Calculated properties

Compound, Symmetry, Case, Functional, Remark, Result, measured
vanadium(IV) oxide (VO2), I4/mmm, spin-paired calculation, GGA-PBEsol, -, calculated band gap 0.00 eV, VO2 (P21/c): band gap = 0.7 eV (300 K)
Pb2SnNb3O9, P-3m1, -, SevenNet-0 (machine-learned potential), -, formation energy -1.92 eV per atom, -
Ga2InPAs2, I-4m2, -, LDA, -, transverse speed of sound in a polycrystal 2.773 km/s; elastic Debye temperature 322.8 K, -
A15 V3As, Pm-3n, under biaxial strain of +1.5% in the (110) plane, PET-OMat-S (machine-learned potential), -, volume 13.5 Å³ per atom, -
MoPtTe4, -, freestanding sheet, BLYP, -, density of states within about 0.2 eV of the Fermi level 0.684 states/eV per atom; spin polarisation near the Fermi level -5.91 %; largest spin moment on one atom 0.574 μB, -
AuCu2Bi3, P-3m1, -, PET-OMat-S (machine-learned potential), -, bulk modulus 67 GPa, -
ZrHfGe2O8, P2, under biaxial strain of -0.5% in the (100) plane, HSE06@PBE, -, calculated smallest direct gap 5.534 eV, -
FeYSi2O7, C2, -, PBE+U, -, largest spin moment on one atom 4.360 μB, -
CoNi2Pd2, R3m, -, r²SCAN, -, density of states within about 0.2 eV of the Fermi level 1.121 states/eV per atom; spin polarisation near the Fermi level -74.36 %; largest spin moment on one atom 2.100 μB, -
CsTaS3, P63mc, -, SevenNet-0 (machine-learned potential), -, volume 29.9 Å³ per atom, -
SnSi3C4, P-43m, [111] axis strained uniaxially by -0.5%, GGA-PBE, -, "energy relative to the unstrained cell 0.366 meV/atom; uniaxial stress, positive in tension -2.104 GPa", -
Zr2SnSiO8, Cmm2, -, rigid-ion Morse (force field), -, shear modulus (Hill average) 125.8 GPa; Young's modulus (Hill average) 324.1 GPa; Poisson's ratio (Hill average) 0.288; longitudinal speed of sound in a polycrystal 8.734 km/s; transverse speed of sound in a polycrystal 4.763 km/s; elastic Debye temperature 702.5 K, -
In2ZnSiO6, R-3, "+3% (0001) biaxial strain, out-of-plane dimension fixed", GGA-PBE, doubtful, hole mass (harmonic mean over directions) 2.148 m_e, -
BaSrZrSnO6, F-43m, -, PET-OMAD-S (machine-learned potential), -, volume 14.0 Å³ per atom, -
TaRuO4, Cmmm, -, LDA, -, formation energy -2.29 eV per atom, -
In2GaAlO6, R3, +1.5% uniaxial strain along [0001], MACE-MPA-0 (machine-learned potential), -, "energy relative to the unstrained cell 1.908 meV/atom; uniaxial stress, positive in tension 3.666 GPa", -
TaAuLiCl6, R3, under 0.5 GPa, rev-vdW-DF2, -, calculated band gap 0.00 eV, -
AlWTi, Fmm2, [010] axis strained uniaxially by -1.6%, PW91, -, volume 16.1 Å³ per atom, -
ScBa6Na, P-6m2, -, PW91, -, density of states within about 0.2 eV of the Fermi level 1.976 states/eV per atom, -
MoSeTe, P3m1, -, LDA, doubtful: it includes the strain energy of another functional's geometry, formation energy -0.48 eV per atom, -
GaSb3SeTe5, Pm, -, PET-OMat-S+D3(BJ) (machine-learned potential), -, bulk modulus 33 GPa, -
V2Co, Fm-3m, -, RPBE, -, volume 14.6 Å³ per atom, -
2H-chromium diselenide, -, -, r2SCAN+rVV10, -, calculated band gap 0.54 eV, "CrSe2 (1H (trigonal prismatic) monolayer, P63/mmc): band gap = 0.75 eV (monolayer, film, nanostructure, scanning tunneling spectroscopy)"
W3VCN3, Cm, -, GGA-PBEsol, -, volume 10.9 Å³ per atom, -